## Ga2Th [#141], -0.8% biaxial strain in the (001) plane
AM05 results
mean atomic volume: 21.3 Å³/atom
experimental value: unstrained Ga2Th (I41/amd): volume 22.10 Å³/atom (diffraction)

## InGaAl2N4 [P-42m]
SevenNet-0+D3(BJ) (machine-learned potential) results
mean atomic volume: 12.0 Å³/atom

## Ga2InSc3N6 [#156], -3.6% biaxial strain in the (0001) plane
r2SCAN results
mean atomic volume: 10.3 Å³/atom

## ZrHfGe2Se8 [#21]
PBEsol results
mean atomic volume: 27.2 Å³/atom

## VNa2O3 [#62]
PBE+U results
mean atomic volume: 12.8 Å³/atom

## SnSi2Ge3 [#119], +3% biaxial strain in the (001) plane
r2SCAN results
mean atomic volume: 24.4 Å³/atom

## HgZnAu2Ca3Sr3 [#38], +2.4% biaxial strain in the (001) plane
PET-OMAD-S (machine-learned potential) results
mean atomic volume: 30.6 Å³/atom

## Si6C5Ge [#8], at 4 GPa
PBE results
mean atomic volume: 11.7 Å³/atom

## alpha-Ta2C, at 10 GPa
PBE results
mean atomic volume: 13.5 Å³/atom
experimental value: Ta2C (P-3m1) at ambient pressure: volume 13.77 Å³/atom (293 K, diffraction)

## KBe2BO3F2 [R32], started as C2
PBE+D3 results
mean atomic volume: 12.0 Å³/atom
experimental value: volume 11.78 Å³/atom (diffraction)

## MgSiP2 [#156]
AM05 results
mean atomic volume: 21.6 Å³/atom
experimental value: MgSiP2 (I-42d): volume 20.65 Å³/atom (diffraction)

## Ti3HfSi4 [#47], at 7.5 GPa
r2SCAN results
mean atomic volume: 14.4 Å³/atom

## beta-NaS [#194], +3% biaxial strain in the (0001) plane
PBE results
mean atomic volume: 23.8 Å³/atom
experimental value: unstrained NaS (R-3m): volume 26.23 Å³/atom (diffraction)

## CuPt-ordered AlGaAs2 [#160]
PBE+D3(BJ) results
mean atomic volume: 23.0 Å³/atom

## HgIr4Mn2Ge [#166]
r2SCAN results
mean atomic volume: 14.7 Å³/atom

## CdSiN2 [#160], -0.5% biaxial strain in the (0001) plane
PET-MAD-S 1.6 (machine-learned potential) results
mean atomic volume: 12.0 Å³/atom